Volume: theory against experiment

C11H16N2O6Zn (P1): calculated: r2SCAN+rVV10 8.6 Å³/atom | expt.: 9.00 Å³/atom (296 K, diffraction)
C16H4N4Cl4 (P-1): calculated: r2SCAN+rVV10 12.27 Å³/atom; PET-OMAD-S+D3(BJ) (machine-learned potential) 12.26 Å³/atom; rVV10 12.4 Å³/atom; HSE06+D3 13.16 Å³/atom; r2SCAN+D3(BJ) 12.51 Å³/atom | expt.: 12.89 Å³/atom (296 K, diffraction)
melilite-type Nd2Be2SiO7: calculated: r2SCAN 11.33 Å³/atom; r2SCAN+rVV10 11.24 Å³/atom; MACE-MPA-0+D3(BJ) (machine-learned potential) 11.32 Å³/atom; PBEsol 11.09 Å³/atom | expt.: 11.31 Å³/atom (diffraction)
Na3Cu4S4 (Pbam): calculated: r2SCAN 17.57 Å³/atom | expt.: 17.96 Å³/atom (diffraction)